Computed values

DFT-PBEsol run on Sn2Ca (P-3m1, no. 164), +4.5% uniaxial strain along [11-20] finished: average volume per atom = 30 Å^3/atom
MS1 run on W4TiHf (F-43m, no. 216) finished: average volume per atom = 17 Å^3/atom
rVV10 run on PtHf2SSe5 (P3m1, no. 156) finished: average volume per atom = 24 Å^3/atom
PET-OMAD-S (machine-learned potential) run on Re3N (P-6m2) finished: average volume per atom = 12 Å^3/atom
DFT (r2SCAN) run on TiIrFeGe (I-4m2) finished: average volume per atom = 13 Å^3/atom
r2SCAN+D3(BJ)-ATM run on Pt10RhIr (C2/m, no. 12) finished: average volume per atom = 15 Å^3/atom
hybrid DFT (HSE06) run on δ-SnAu, -1% uniaxial strain along [0001] finished: average volume per atom = 23 Å^3/atom [lab value: unstrained SnAu (P63/mmc): volume 22.35 Å³/atom (diffraction)]
r2SCAN+SOC run on Mg3GeN (Pm-3m, no. 221) finished: average volume per atom = 15 Å^3/atom
optB88-vdW run on KGeO6I (P312, no. 149), +1.2% uniaxial strain along [1-100] finished: average volume per atom = 15 Å^3/atom
SCAN+rVV10 run on GaAlIn2PAs3 (Cm, no. 8) finished: average volume per atom = 25 Å^3/atom
DFT-PBEsol run on MgAgRbCl4 (I4mm, no. 107) finished: average volume per atom = 26 Å^3/atom
DFT-PBEsol run on Sc2Sr2O5 (P4/mmm, no. 123) finished: average volume per atom = 14 Å^3/atom